First-principles data

SevenNet-0 (machine-learned potential) gives cubic SrNbO₃ (space group Pm3̄m, No. 221) a volume of 13.7 Å³/atom. In experiments on SrNbO3 (Pnma), the volume is 13.07 Å³/atom (diffraction).